At the DFT-PBEsol level, Ir3Cr (space group Pm-3m) shows a density of states within about 0.2 eV of the Fermi level of 0.707 states/eV per atom, a mean Fermi velocity of 5.822 10⁵ m/s, a spin polarisation near the Fermi level of 39.00 % and a largest spin moment on one atom of 1.584 μB.

At the PBEsol+SOC level, GaCoMn2 (space group F-43m) (+3.6% biaxial strain in the (001) plane, other dimensions held) shows a net moment of 1.95 μB/atom. In experiments on unstrained GaCoMn2 (F-43m), the saturation moment per atom is 0.5125 μB (polycrystal, 5 K, SQUID VSM magnetisation).

According to PET-OMat-S (machine-learned potential), half-Heusler CoVGe has a shear modulus (Hill average) of 74.57 GPa, a Young's modulus (Hill average) of 194.2 GPa, an elastic constant C11 of 260.4 GPa, an elastic constant C12 of 115.6 GPa, an elastic constant C44 of 76.07 GPa and a Poisson's ratio (Hill average) of 0.302.

According to DFT (LDA), MgCdSe2 (space group Pmn21) has an energy of formation of -0.83 eV/atom.

At the TM level, Cu2BaO2 (space group I4_1/amd) (at 6 GPa) shows a volume of 15.1 Å³/atom. In experiments on Cu2BaO2 (I41/amd) at ambient pressure, the volume is 16.48 Å³/atom (diffraction).

At the DFT-PBEsol level, PbCdSe2 (space group R-3m) shows a lowest optical phonon at the zone centre (negative if imaginary) of 62.96 cm⁻¹.

At the MACE-MPA-0 (machine-learned potential) level, AgCu2 (space group Cmcm) (remark: without LO-TO splitting) shows a top optical phonon of 201 cm-1.

According to DFT-PBEsol, Fe2CrCSn (space group P4/mmm) (+3% uniaxial strain along [001], other dimensions held) (remark: without LO-TO splitting) has a top optical phonon of 605 cm-1.

At the DFT-HSE06 level, Pt2Co (space group Immm) (remark: doubtful: the run may have ended in a false, metastable or unconverged electronic or spin state) shows a lowest optical phonon at the zone centre (negative if imaginary) of 93.30 cm⁻¹.

According to DFT-r2SCAN, InGa5PBi5 (space group P3m1) has a volume of 31.0 Å³/atom.

At the DFT-HSE06 level, chalcopyrite CuAlS2 (space group I-42d) (-3% biaxial strain in the (110) plane) (remark: without LO-TO splitting) shows a top optical phonon of 465 cm-1. In the lab, unstrained CuAlS2 (I-42d) shows a highest zone-centre phonon of 446 cm⁻¹ (single crystal, 300 K, Raman scattering).

At the rVV10 level, Cu2TeCl6 (space group R-3) (remark: doubtful) shows a hole mass (harmonic mean over directions) of 2.926 m_e.

At the DFT-r2SCAN level, SnLi2MgSe3Te (space group Cm) shows a mean distance from the Li site to its 4 nearest neighbours of 2.592 Å.

According to WC, ordered Ba0.5Sr0.5Te (space group P4/mmm) has a calculated band gap of 1.44 eV.

At the DFT-HSE06 level, SnInAl3O8 (space group Cm) shows a calculated band gap of 4.71 eV.

At the GLLB-SC level, Al2InN3 (space group I-4m2) (at 10 GPa) shows a calculated smallest direct gap of 3.409 eV.

At the r2SCAN+rVV10 level, ZnPb4S5 (space group I-4m2) shows a calculated band gap of 0.47 eV.

At the PBEsol+D3 level, Al3BP4 (space group P-4m2) (on the lattice of Ga3BP4) shows a calculated smallest direct gap of 0.873 eV.

According to SevenNet-0 (machine-learned potential), Pt2RhSc (space group P4/mmm) (remark: without LO-TO splitting) has a top optical phonon of 183 cm-1.

According to PET-OMAD-S (machine-learned potential), Sn2Ca4Se5S (space group C2) has a shear modulus (Hill average) of 29.42 GPa, a Young's modulus (Hill average) of 74.17 GPa, a highest zone-centre vibration of the computed cell of 219.8 cm⁻¹, an energy of mixing from Ca2SnS3 and Ca2SnSe3 in the Immm structure of 3.553 meV/atom, a Poisson's ratio (Hill average) of 0.261 and a longitudinal speed of sound in a polycrystal of 4.497 km/s.

According to GFN1-xTB (tight binding), B4N3As (space group P3m1) (+2.4% biaxial strain in the (0001) plane) has a volume of 8.1 Å³/atom.

At the DFT-PBEsol level, Gd2BiO2 (space group I4/mmm) shows a lowest optical phonon at the zone centre (negative if imaginary) of 57.58 cm⁻¹.

According to DFT-PBEsol, Sn6SiC (space group P3m1) (+1.5% biaxial strain in the (0001) plane, other dimensions held) has a density of states within about 0.2 eV of the Fermi level of 0.309 states/eV per atom, an energy relative to the unstrained cell of 4.268 meV/atom and a mean in-plane stress, positive in tension of 1.594 GPa.

At the DFT-r2SCAN level, MgZnO2 (space group P4/mmm) (+1.5% uniaxial strain along [110]) shows a mean transverse strain of -0.444 %.